Calculated properties

Compound & Space group & Theory & Volume [A^3/atom] & experiment \\
\hline
orthorhombic PPdSr & Amm2 & r2SCAN+SOC & 22.0 & - \\
Ta4SeS & Imma & r2SCAN+D3(BJ) & 18.0 & - \\
monoclinic C$_{7}$Ge & Cm & DFT (LDA) & 7.1 & - \\
Y2C & Fd-3m & r2SCAN+SOC & 23.1 & Y2C (R-3m): volume 22.71 Å³/atom (diffraction) \\
monoclinic HfTe$_{2}$ & C2/m & rev-vdW-DF2 & 30.3 & - \\
orthorhombic CuF$_{6}$Na$_{2}$Zn & Amm2 & DFT-PBEsol & 11.4 & - \\
cubic ordered TaPtAl$_{0.75}$In$_{0.25}$ & P$\bar{4}$3m & DFT (r2SCAN) & 18.8 & - \\
Rb2LaOsO6 & Fm-3m & DFT (r2SCAN) & 15.7 & - \\
hexagonal Ni$_{2}$TeY$_{2}$ & P$\bar{6}$m2 & r2SCAN+rVV10 & 21.9 & - \\
monoclinic AuCdCs$_{2}$O & P2$_{1}$/m & DFT-PBEsol & 30.2 & - \\
CrCo3 & I4/mmm & SevenNet-0 (machine-learned potential) & 10.7 & - \\
tetragonal B$_{2}$CrW & I4$_{1}$md & DFT-PBEsol & 9.3 & - \\
Nb4Se3S3 & Pm & DFT (r2SCAN) & 19.5 & - \\
Au3Ag4Sn2 & C2/m & DFT-PBEsol & 18.1 & - \\
orthorhombic NiPdZn$_{10}$ & Imm2 & DFT (r2SCAN) & 13.5 & - \\
tetragonal La$_{2}$MgO$_{6}$Si & I4/m & hybrid DFT (HSE06) & 11.0 & - \\
tetragonal CoMo$_{2}$Ni & I4/mmm & SevenNet-0 (machine-learned potential) & 13.1 & - \\
Cu3In & I4/mmm & DFT-PBEsol & 13.6 & - \\
cubic Hf$_{7}$Ta & Im$\bar{3}$m & DFT-PBEsol & 20.7 & - \\
Rh2CuAl8 & C2/m & DFT-PBEsol & 14.9 & - \\
monoclinic ordered Hf$_{3.5}$Zr$_{0.5}$C$_{2}$SO & Pm & SevenNet-l3i5 (machine-learned potential) & 13.8 & - \\
tetragonal Bi$_{2}$CaCdNPSr$_{4}$ & P4mm & hybrid DFT (HSE06) & 30.4 & - \\
Al2GeTe & I-42d & DFT-PBEsol & 26.6 & - \\
trigonal Cr$_{2}$PdTe$_{6}$ & P$\bar{3}$1m & rVV10 & 26.7 & - \\
monoclinic BiIn$_{3}$Se$_{6}$ & P2$_{1}$/m & DFT-PBEsol & 26.5 & - \\
Li & Im-3m & DFT-PBEsol & 20.5 & volume 21.61 Å³/atom (293 K, diffraction) \\
rhombohedral ordered ZnSn$_{0.5}$Ge$_{0.5}$O$_{3}$ & R3 & hybrid DFT (HSE06) & 10.4 & - \\
monoclinic Hg$_{2}$Te$_{3}$Zn & Cc & DFT-PBEsol & 32.1 & - \\
hexagonal Mn$_{3}$Nb$_{2}$Si & P6$_{3}$/mmc & PET-OMat-S (machine-learned potential) & 13.4 & - \\
rhombohedral ordered Zr$_{0.25}$Ti$_{0.75}$Te$_{2}$ & R$\bar{3}$m & rVV10 & 29.7 & - \\
orthorhombic IrNi$_{5}$ & Amm2 & DFT-PBEsol & 11.2 & - \\
cubic NP$_{3}$Sc$_{4}$ & Pm$\bar{3}$m & PET-OMat-S (machine-learned potential) & 17.2 & - \\